DFT results

GaSe [P21/c] / vdW-DF-cx / theoretical direct gap Eg^dir: 1.47 eV; vs measured: GaSe (2H epsilon layered hexagonal, P-6m2): smallest direct gap 2.02 eV (300 K, optical absorption)
MnTi3N4 [Pm-3m] / DFT-PBEsol / maximum magnetic moment on an individual atom: 2.66 μ_B / saturation magnetization: 0.46 T / magnitude of the spin polarization at the Fermi level: 14 % / energy of the lowest non-ferromagnetic order relative to the ferromagnetic state: 41 meV per magnetic atom
gold hafnium titanium oxide (AuHfTiO5) [P-1, No. 2] / DFT-HSE06 / net spin moment: 0.0 μ_B/atom
yttrium nickel iron oxide (Y2NiFeO6) [P21/c, No. 14] / r2SCAN+U / volume: 11 Å^3/atom
double perovskite Ca2O6SbSc / DFT-r2SCAN / volumetric mass density: 4.68 g/cm3 / formation energy ΔEcp relative to the most competing phases: -54 meV atom⁻¹ / cohesive energy per atom: 5.74 eV atom⁻¹
lanthanum cobalt antimonide (La2CoSb3) [P4mm, No. 99] / r2SCAN+rVV10 / volumetric mass density: 7.01 g/cm3 / formation energy ΔEcp relative to the most competing phases: 83 meV atom⁻¹ / cohesive energy per atom: 4.60 eV atom⁻¹ / total DOS at the Fermi energy: 0.41 per eV per atom
GeNbTe4Ti [Cm, No. 8] / r2SCAN+rVV10 / net spin moment: 0.1 μ_B/atom
Mo3Te4 [R-3], no spin / r2SCAN+rVV10 / formation enthalpy: -0.3 eV atom⁻¹